Computed values

TiTmGe (space group P4/nmm); DFT-r2SCAN (remark: 4f moments left out); d(log moment)/d(log volume) 0.37; bulk modulus 98.3 GPa
CuCo₃Y₄ (space group Pmm2); DFT-r2SCAN; d(log moment)/d(log volume) 1.27; bulk modulus 66.8 GPa
Ga₃Co₄Cr (space group P4/mmm); DFT-r2SCAN; d(log moment)/d(log volume) 1.40; bulk modulus 195 GPa
Ca2Fe2O7 (space group Imma); r2SCAN+U; d(log moment)/d(log volume) 0.96; bulk modulus 146 GPa
MnNiCuS₄ (space group Imma); DFT-r2SCAN; d(log moment)/d(log volume) 1.33; bulk modulus 95.7 GPa
Pt₄Pd₃Cr (space group I4/mmm); DFT-r2SCAN; d(log moment)/d(log volume) 0.95; bulk modulus 220 GPa
B2 CoFe; DFT-r2SCAN; d(log moment)/d(log volume) 0.37; bulk modulus 199 GPa; vs lab value: bulk modulus = 188 GPa (300 K)
Fe₅Y₂B₄ (space group Fmmm); DFT-r2SCAN; d(log moment)/d(log volume) 1.63; bulk modulus 160 GPa
RhCrHf₂ (space group P4/mmm); DFT-r2SCAN; d(log moment)/d(log volume) 2.27; bulk modulus 160 GPa
V₃HfO₉ (space group Cc); r2SCAN+U; d(log moment)/d(log volume) 0.13; bulk modulus 35.5 GPa
Zn₂Pt₉Cr (space group P4/mmm); DFT-r2SCAN; d(log moment)/d(log volume) 1.04; bulk modulus 235 GPa
Ir₂CoCr (space group Cmcm); DFT-r2SCAN; d(log moment)/d(log volume) 1.99; bulk modulus 231 GPa
Co₈TiZr₃ (space group R3m); DFT-r2SCAN; d(log moment)/d(log volume) 1.77; bulk modulus 168 GPa
Zn₃AgLa₄ (space group P4/mmm); DFT-r2SCAN; d(log moment)/d(log volume) 2.40; bulk modulus 50.3 GPa
Tl-1201 (CuBa₂TlO₅); DFT-r2SCAN; d(log moment)/d(log volume) 5.92; bulk modulus 99.5 GPa
Zr4Fe (space group I4/m); DFT-r2SCAN; d(log moment)/d(log volume) 2.54; bulk modulus 96.3 GPa